DFT results

Experiment gives unstrained SrSnO3 (Pnma) a volume of 13.07 Å³/atom (diffraction). According to rigid-ion Morse (force field), cubic SrSnO₃ in Pm-3m (+2% uniaxial strain along [001]) has an average volume per atom of 13.6 Å³/atom. At the r2SCAN+D3(BJ) level, BiSb₃Se₃Te₃ in R3m (at 3 GPa) shows an average volume per atom of 28.2 Å³/atom.